Computed values

Ni₂Co₃Pd (P6̄m2), -0.5% biaxial strain in the (11-20) plane
functional: r2SCAN+rVV10
magnetic moment: 1.25 Bohr magnetons per atom

half-Heusler ErPtBi, on the lattice of ErPtSb
functional: LDA
magnetic moment: 0.94 Bohr magnetons per atom

FeRh₂In (P4/mmm), -3% uniaxial strain along [100]
functional: N12
magnetic moment: 1.03 Bohr magnetons per atom

FePt (P4/nmm)
functional: HSE06
remark: doubtful: it relaxed to a cell whose proportions differ from the given one's by over 8%
magnetic moment: 1.83 Bohr magnetons per atom
experimental value: FePt (P4/mmm): saturation moment per atom 1.7 μB (magnetization)

Fe₃CoNi₂ (P4/mmm)
functional: MGGAC
magnetic moment: 1.91 Bohr magnetons per atom

Y₃NiLi₂Al₃ (P6̄2m)
functional: HSEsol
magnetic moment: 0.17 Bohr magnetons per atom

CoPdNi₄ (P3m1), +2.4% uniaxial strain along [11-20]
functional: PBEsol+SOC
magnetic moment: 0.75 Bohr magnetons per atom

NbIrTiAl (F-43m), on the lattice of NbIrCuAl
functional: HISS
magnetic moment: 0.75 Bohr magnetons per atom

Eu₂Bi₃ (Immm)
functional: HSE06
magnetic moment: 2.80 Bohr magnetons per atom

Mn₃PtN antiperovskite, on the lattice of Mn3CuN
functional: r2SCAN+rVV10
magnetic moment: 2.17 Bohr magnetons per atom

Fe₂Zn₃ (P3̄m1)
functional: optB88-vdW
magnetic moment: 0.80 Bohr magnetons per atom

CoPtAl₂ (P2₁)
functional: TM
magnetic moment: 0.26 Bohr magnetons per atom

BaMoF₆ (R3̄m)
functional: TASK
magnetic moment: 0.25 Bohr magnetons per atom

Sc2CoIn (P4/mmm), -0.5% biaxial strain in the (100) plane
functional: r²SCAN
magnetic moment: 0.24 Bohr magnetons per atom

RhAu (I4₁/amd), on the lattice of RhPt
functional: WC
magnetic moment: 0.30 Bohr magnetons per atom

Ca₃Ni₂O₅ (Immm)
functional: HSE06
magnetic moment: 0.00 Bohr magnetons per atom